Calculated properties

With r2SCAN+D3, we obtain for K3Nb2AsSe11 (space group Cc) a volume per atom of 28 Å³/atom. Experimentally, it has a volume of 27.76 Å³/atom (diffraction).
Calculations on KTP-type rubidium titanyl phosphate with revTPSS yield a volume per atom of 14 Å³/atom. As measured, it has a volume of 14.00 Å³/atom (diffraction).
With B3LYP, we obtain for long-period superstructure ε-SnCu$_{3}$ a volume per atom of 15 Å³/atom. As measured, it has a volume of 14.29 Å³/atom (293 K, diffraction).
With B3LYP, we obtain for TbN (space group Fm-3m) a volume per atom of 15 Å³/atom. When TbN (Fm-3m) is measured, the volume is 15.01 Å³/atom (diffraction).
With r2SCAN+rVV10, we obtain for tantalum trichloride (space group C2/m) a volume per atom of 23 Å³/atom. In the lab, TaCl3 (Fd-3m) shows a volume of 41.17 Å³/atom (diffraction).
With MACE-MPA-0 (a learned potential that was trained on PBE), at its own relaxed structure and not DFT's, we obtain for L10 iron platinum (space group P4/mmm) a volume per atom of 14 Å³/atom. Measurements on FePt (P4/mmm) find a volume of 13.80 Å³/atom (diffraction).
With r2SCAN+D3, we obtain for α-cesium antimony chloride (space group P321) a volume per atom of 33 Å³/atom. When it is measured, the volume is 33.68 Å³/atom (diffraction).
Calculations on hexagonal chromium monohydride with B3LYP yield a volume per atom of 9 Å³/atom.
With B3LYP, we obtain for gadolinium gallium garnet (space group Ia-3d) a volume per atom of 12 Å³/atom. When it is measured, the volume is 11.87 Å³/atom (diffraction).
With BLYP, we obtain for α-InCl (space group P213) (remark: it relaxed far from the starting structure) a volume per atom of 39 Å³/atom. As measured, it has a volume of 29.56 Å³/atom (diffraction).
Calculations on pentaniobium trisilicide (space group I4/mcm) with DFT (r2SCAN) yield a volume per atom of 16 Å³/atom. In experiments on it, the volume is 16.03 Å³/atom (diffraction).
Calculations on rock-salt barium telluride with DFT (r2SCAN) yield a volume per atom of 44 Å³/atom. In the lab, it shows a volume of 42.62 Å³/atom (diffraction).
With PET-MAD (a learned potential that was trained on r2SCAN), at its own relaxed structure and not DFT's, we obtain for iridium disulfide (space group Pnma) a volume per atom of 17 Å³/atom. In the lab, it shows a volume of 16.54 Å³/atom (diffraction).
With OFR2, we obtain for Tl$_{2}$TeI$_{6}$ (space group P2$_{1}$/c) a volume per atom of 40 Å³/atom. In the lab, it shows a volume of 40.12 Å³/atom (diffraction).
With vdW-DF-cx, we obtain for orthorhombic antimony selenide a volume per atom of 27 Å³/atom. Measurements on it find a volume of 27.09 Å³/atom (diffraction).
Calculations on vanadium (space group Im-3m) with r2SCAN+rVV10 yield a volume per atom of 13 Å³/atom. As measured, V (Im-3m) has a volume of 13.78 Å³/atom (diffraction).
Calculations on D019 yttrium trialuminide (space group P6$_{3}$/mmc) with MS2 yield a volume per atom of 19 Å³/atom.
Calculations on CdI2-type titanium dichloride with r2SCAN+D3 yield a volume per atom of 22 Å³/atom.
Calculations on ZnNa$_{2}$Ge$_{2}$S$_{6}$ (space group Cc) with hybrid DFT (HSE06) (remark: it relaxed far from the starting structure) yield a volume per atom of 24 Å³/atom. Measurements on it find a volume of 22.68 Å³/atom (293 K, diffraction).
Calculations on MnRu$_{2}$Ge (space group Fm-3m) with vdW-DF-cx yield a volume per atom of 13 Å³/atom.
Calculations on lawrencite (FeCl2) (space group R-3m) with PBE0 yield a volume per atom of 25 Å³/atom. In the lab, it shows a volume of 21.91 Å³/atom (diffraction).
Calculations on GdPdBi (space group F-43m) with AM05 yield a volume per atom of 25 Å³/atom.
Calculations on CdSb (space group Pbca) with PBE+D3 yield a volume per atom of 29 Å³/atom. Experimentally, it has a volume of 28.46 Å³/atom (diffraction).
Calculations on barium titanium germanate (space group Cmm2) with HSEsol yield a volume per atom of 15 Å³/atom. When Ba2TiGe2O8 (Cmm2) is measured, the volume is 15.61 Å³/atom (diffraction).